{"formula": "AlNaSi", "sg": "P-6m2", "xc": "r2SCAN meta-GGA", "density of states within about 0.2 eV of the Fermi level [states/eV per atom]": 0.201, "mean Fermi velocity [10⁵ m/s]": 4.599}
{"formula": "ZnMgPtSb", "sg": "F-43m", "xc": "DFT (PBEsol)", "lowest optical phonon at the zone centre (negative if imaginary) [cm⁻¹]": 50.92}
{"formula": "Ti3AuN2", "sg": "P63/mmc", "xc": "DFT-LDA", "density of states within about 0.4 eV of the Fermi level [states/eV per atom]": 0.600}
{"formula": "Al3Ru6TaZr2", "sg": "Cmmm", "xc": "PET-OMAD-S (machine-learned potential)", "shear modulus (Hill average) [GPa]": 103.0, "Young's modulus (Hill average) [GPa]": 264.5, "Poisson's ratio (Hill average)": 0.283, "longitudinal speed of sound in a polycrystal [km/s]": 5.889, "transverse speed of sound in a polycrystal [km/s]": 3.238, "elastic Debye temperature [K]": 437.7}
{"formula": "Ga4TeS3", "sg": "P3m1", "xc": "optB88-vdW", "volume [Å³ per atom]": 25.0}
{"formula": "LiRbI2", "sg": "Immm", "xc": "AK13", "remark": "doubtful", "hole mass (harmonic mean over directions) [m_e]": 1.361}
{"formula": "Zn4MgS3Te2", "sg": "Imm2", "case": "+2% uniaxial strain along [100], other dimensions held", "xc": "DFT (PBEsol)", "remark": "without LO-TO splitting", "highest zone-center phonon frequency [cm⁻¹]": 342}
{"formula": "Ga2B4As3Bi3", "sg": "P3m1", "case": "on the lattice of Ga2B4As3Sb3", "xc": "HSE06 hybrid DFT", "computed band gap [eV]": 0.42}
{"formula": "Al5Zn3Sr2", "sg": "P-4m2", "xc": "GAM", "formation energy [eV per atom]": 0.23}
{"formula": "HgP2", "sg": "P63/mmc", "xc": "HISS+SOC", "remark": "doubtful: it relaxed to a cell whose proportions differ from the given one's by over 8%", "computed band gap [eV]": 0.44}
{"formula": "LaSr2NaSe4", "sg": "P2/m", "case": "-1.5% biaxial strain in the (001) plane", "xc": "PET-OMAD-S (machine-learned potential)", "volume [Å³ per atom]": 28.4}
{"formula": "ThCr2Si2-type Ir2GdSi2", "case": "-1% biaxial strain in the (001) plane", "xc": "HSEsol", "computed band gap [eV]": 0.00}
{"formula": "PdTaS2", "sg": "R-3m", "xc": "PET-OMat-S (machine-learned potential)", "elastic constant C44 [GPa]": 18.11, "Poisson's ratio (Hill average)": 0.339, "longitudinal speed of sound in a polycrystal [km/s]": 4.256, "transverse speed of sound in a polycrystal [km/s]": 2.103, "elastic Debye temperature [K]": 267.7}
{"formula": "magnesium aluminate spinel", "expt.": "volume = 9.42 Å³/atom (diffraction)", "xc": "MACE-MPA-0 (machine-learned potential)", "volume [Å³ per atom]": 9.7}
{"formula": "Zn5SeTe4", "sg": "I-4m2", "xc": "PET-OMat-S (machine-learned potential)", "lowest optical phonon at the zone centre (negative if imaginary) [cm⁻¹]": 39.81, "mean lattice thermal conductivity at 300 K [W/(m K)]": 8.898, "lattice thermal conductivity across the c axis at 300 K [W/(m K)]": 9.927, "mean lattice thermal conductivity at 300 K with a single isotope of each element [W/(m K)]": 9.135}
{"formula": "Al2Ga3N2P3", "sg": "R3m", "xc": "AM05", "computed band gap [eV]": 0.00}
{"formula": "Be3HgS2Se2", "sg": "Pmm2", "case": "-1.6% biaxial strain in the (001) plane", "xc": "r2SCAN meta-GGA", "remark": "without LO-TO splitting", "highest zone-center phonon frequency [cm⁻¹]": 613}
{"formula": "Mn5SSe3Te", "sg": "R3m", "xc": "DFT (PBEsol)", "remark": "not the ground state", "net magnetic moment [μB per atom]": 2.39}
{"formula": "Ni2PtCo", "sg": "P4/mmm", "xc": "HSE06 hybrid DFT", "remark": "doubtful: it relaxed to a cell whose proportions differ from the given one's by over 8%", "formation energy [eV per atom]": -0.35}
{"formula": "AuGa2", "sg": "Ibam", "expt.": "AuGa2 (CaF2 type, Fm-3m): band gap = 0 eV (a metal, no gap)", "xc": "HSE03", "computed band gap [eV]": 0.00}
{"formula": "AuLa2LiO2Te2", "sg": "P-4m2", "case": "+1.5% biaxial strain in the (001) plane", "xc": "DFT (PBEsol)", "remark": "doubtful", "mean electronic relative permittivity": 8.864, "long-wavelength refractive index (mean over directions)": 2.977}
{"formula": "TaMo3", "sg": "Immm", "case": "+4.5% shear strain between [010] and [001]", "xc": "r2SCAN meta-GGA", "mean distance to the nearest neighbour [Å]": 2.737, "shortest distance from Ta to its first shell of neighbours [Å]": 2.757, "longest distance from Ta to its first shell of neighbours [Å]": 2.788}
{"formula": "VMoTa2C4", "sg": "Pmm2", "xc": "DFT (PBEsol)", "remark": "without LO-TO splitting", "highest zone-center phonon frequency [cm⁻¹]": 724}
{"formula": "CaBaSe6", "sg": "Amm2", "xc": "HSE06 hybrid DFT", "hole mass (harmonic mean over directions) [m_e]": 0.492}